Computed values

When Zn5AgSi [P4/mmm] is calculated with DFT (PBEsol), the formation energy from the elements is 0.06 eV per atom.

We ran RPA@r²SCAN on HfAlC2 [P4/mmm] (remark: doubtful: it includes the strain energy of another functional's geometry) and found that its formation energy from the elements is -0.15 eV per atom.

We ran DFT (PBEsol) on face-centered cubic Ag (biaxially strained by +0.75% in the (110) plane) and found that its electronic DOS in a window of about ±0.2 eV centered on the Fermi energy is 0.264 states/eV per atom, its Fermi-surface average of vF is 14.15 10⁵ m/s, its Drude plasma energy ħω_p averaged over directions is 9.184 eV, its directionally averaged resistivity–mean free path product is 8.374 10⁻¹⁶ Ω m², its E(ε) − E(0) is 0.908 meV/atom and its mean biaxial stress (tension positive) is 1.320 GPa. Measurements on unstrained Ag (Fm-3m) find a plasma energy of 9.2 eV (optical constants).

When AgCu [P6₃/mmc] is calculated with DFT (LDA), the volume per atom is 15.7 Å³/atom.

We ran DFT (r2SCAN) on Al5N2P3 [R3m] and found that its lattice parameter a is 3.552 angstrom, its c is 44.31 angstrom, its ρ is 2.632 g cm⁻³ and its nearest-neighbor distance averaged over all atoms is 2.088 angstrom.

When CdNiC2O6 [R-3] (+2% biaxial strain in the (0001) plane) is calculated with PBEsol+SOC, the maximum local spin moment is 1.586 Bohr magnetons and the maximum absolute site-resolved orbital moment m_orb is 0.152 Bohr magnetons.

We ran hybrid DFT (HSE06) on InBSb₂ [P4̄m2] (remark: doubtful: it includes the strain energy of another functional's geometry) and found that its formation energy from the elements is 0.33 eV per atom.

We ran optB88-vdW on TiRe₂Mo [Fm3̄m] and found that its volume per atom is 15.3 Å³/atom.

When TaNb₂Sb₃ [Imm2] (pressure: 3 GPa) is calculated with MACE-MPA-0 (machine-learned potential), the minimum optical phonon frequency ω_min at the Γ point (imaginary modes negative) is 45.63 cm-1.

When LaPt4Al3 [R-3m] is calculated with hybrid DFT (HSE06), the electronic DOS in a window of about ±0.2 eV centered on the Fermi energy is 0.238 states/eV per atom.

When HfPtSi [F4̄3m] (pressure: 10 GPa) is calculated with hybrid DFT (HSE06), the calculated band gap is 1.96 eV.

When Pb3Sn2Se4Te [R3m] is calculated with DFT (r2SCAN), the effective mass of electrons is 0.17 m₀.

We ran mBEEF on RbScC₂S₄O₂ [P1̄] (remark: doubtful: it includes the strain energy of another functional's geometry) and found that its energy relative to the composition-weighted average of RbScC₂O₆ and RbScC₂S₆ in their R3̄ forms is 5.939 meV/atom.

When YNiB₂ [Amm2] (using the YNiC₂ cell parameters) is calculated with DFT (PBEsol), the electronic DOS in a window of about ±0.2 eV centered on the Fermi energy is 0.710 states/eV per atom and the Fermi-surface average of vF is 2.511 10⁵ m/s.

We ran DFT (r2SCAN) on Cs₂PdSe₂ [Immm] and found that its volume per atom is 32.7 Å³/atom.

We ran DFT (r2SCAN) on In₅As₂PSO₂ [Pmm2] and found that its ρ is 4.788 g cm⁻³, its nearest-neighbor distance averaged over all atoms is 2.307 angstrom, its lattice parameter a is 3.944 angstrom, its lattice parameter b is 12.50 angstrom, its c is 5.761 angstrom and its average distance from As to its 4 nearest neighbors is 2.602 angstrom.

When CdZn₂Se₂Te [P3m1] is calculated with rMS-RPBEl, the volume per atom is 27.2 Å³/atom.

We ran hybrid DFT (HSE06) on Ni₅SiAs [P4/mmm] (-0.5% [001] uniaxial strain) and found that its volume per atom is 11.5 Å³/atom.

We ran HSE03 on NiSbAs [P2₁/c] (using the IrSbAs cell parameters) and found that its calculated band gap is 0.00 eV.

We ran hybrid DFT (HSE06) on Ga₃Al₃P₂Sb₄ [P3m1] (-0.75% [112̄0] uniaxial strain) and found that its volume per atom is 25.9 Å³/atom.

We ran RPA@r²SCAN on CuAu-ordered GaAs₀.₅P₀.₅ and found that its energy relative to the composition-weighted average of GaP and GaAs in their F4̄3m forms is 9.662 meV/atom.

When CoPt₅Cu₆ [P6̄2m] is calculated with DFT (r2SCAN), the electronic DOS in a window of about ±0.4 eV centered on the Fermi energy is 0.517 states/eV per atom, the spin polarisation of the electronic states near the Fermi level is -24.05 % and the maximum local spin moment is 2.168 Bohr magnetons.

We ran MS1 on BeHF [I2₁2₁2₁] (biaxially strained by -3% in the (100) plane) and found that its E(ε) − E(0) is 5.374 meV/atom and its mean biaxial stress (tension positive) is -2.175 GPa.

We ran DFT (PBEsol) on ordered Ta₀.₅Nb₂.₅Si [P4̄m2] and found that its formation energy from the elements is -0.40 eV per atom.

We ran hybrid DFT (HSE06) on VMoC2 [R3m] and found that its calculated band gap is 0.00 eV.

We ran PET-OMat-S+D3(BJ) (machine-learned potential) on As₂O₃ [P31c] (remark: without LO-TO splitting) and found that its highest phonon wavenumber at q = 0 (without LO–TO splitting) is 719 cm-1. As measured, As2O3 (P21/c) has a highest zone-centre phonon of 814 cm⁻¹ (Raman).

We ran DFT (PBEsol) on NaLuO2 [P63/mmc] (at 4 GPa) and found that its calculated band gap is 3.62 eV.

We ran hybrid DFT (HSE06) on hexagonal Pd2Ge [P-62m] (remark: without LO-TO splitting) and found that its highest phonon wavenumber at q = 0 (without LO–TO splitting) is 240 cm-1.

When HfMoSi₂C₄ [P3m1] is calculated with HSE03 (remark: doubtful: the average over energy may be far from the value at the Fermi level itself, and can even change the other way), the electronic DOS in a window of about ±0.2 eV centered on the Fermi energy is 0.289 states/eV per atom.

We ran BLYP on NiCu₂Si [I4/mmm] and found that its electronic DOS in a window of about ±0.2 eV centered on the Fermi energy is 0.370 states/eV per atom and its Fermi-surface average of vF is 6.507 10⁵ m/s.

We ran DFT (r2SCAN) on BaMgSnSe₄ [P4/nbm] (using the BaMgTiSe₄ cell parameters) and found that its nearest-neighbor distance averaged over all atoms is 2.677 angstrom and its mean bond length between the Sn site and its 4 nearest neighbours is 2.541 angstrom.

When ordered AlAs₀.₈Sb₀.₂ [I4̄m2] (+1% [001] uniaxial strain) is calculated with DFT (PBEsol) (remark: without LO-TO splitting), the highest phonon wavenumber at q = 0 (without LO–TO splitting) is 374 cm-1.